DFT results

crystal & symmetry & case & experiment & method & remark & result \\
\hline
Cs$_{2}$ClBr & P4/mmm, #123 & +3.6% biaxial strain in the (001) plane, other dimensions held & - & PET-OMAD-S (machine-learned potential) & - & minimum optical phonon frequency ω$_{min}$ at the Γ point (imaginary modes negative) 25.24 cm⁻¹ \\
antifluorite Li$_{2}$O & - & - & - & DFT-r2SCAN & doubtful & hole effective mass (harmonic mean over directions) 1.418 mₑ \\
CoIrSi$_{2}$ & P2$_{1}$, #4 & - & - & DFT-PBE & - & enthalpy of formation -0.6 eV per atom \\
Ni$_{3}$O$_{4}$ spinel & - & - & - & DFT-PBEsol & doubtful & D$_{calc}$ 6.162 g/cm^3; avg. NN distance r$_{NN}$ 1.894 Å; lattice parameter a 8.029 Å; mean distance between the Ni site and its first-shell neighbors 1.917 Å \\
Ti$_{2}$CoCu & P4/mmm, #123 & -2% biaxial strain in the (100) plane & - & EAM (force field) & - & atomic volume 14 Å³ per atom \\
BiVC$_{2}$ & P6$_{3}$mc, #186 & - & - & SevenNet-0+D3(BJ) (machine-learned potential) & doubtful: it relaxed to a cell whose proportions differ from the given one's by over 8%; without LO-TO splitting & maximum zone-center phonon frequency (no LO-TO splitting) 818 cm⁻¹ \\
Hf$_{3}$MoN$_{2}$ & Amm2, #38 & +2.4% uniaxial strain along [001] & - & DFT-PBE & - & atomic volume 15 Å³ per atom \\
wurtzite AgBr & P6$_{3}$mc, #186 & - & AgBr (Fm-3m): volume 24.04 Å³/atom (diffraction) & MACE-MPA-0+D3(BJ) (machine-learned potential) & - & atomic volume 30 Å³ per atom \\
Ga2O3 & Ia-3 & - & Ga2O3 (C2/m): volume 10.44 Å³/atom (273 K, diffraction) & DFT-PBEsol & - & atomic volume 10 Å³ per atom \\
MgZn3Sn2Si2N8 & C2 & +2.4% uniaxial strain along [100], other dimensions held & - & DFT-PBE & - & hole effective mass (harmonic mean over directions) 1.234 mₑ; ΔE vs. the undeformed cell 5.685 meV/atom; applied uniaxial stress (σ > 0 for tension) 6.264 GPa \\
Hf4CdSnC2 & P-6m2 & - & - & WC & - & density of states N(E) averaged over approximately E$_{F}$ ± 0.2 eV 0.341 states/eV per atom \\
wurtzite BP & P6$_{3}$mc, #186 & - & - & DFT-PBE & doubtful: it includes the strain energy of another functional's geometry & energy difference ΔE with respect to the zincblende phase 11.23 meV/atom \\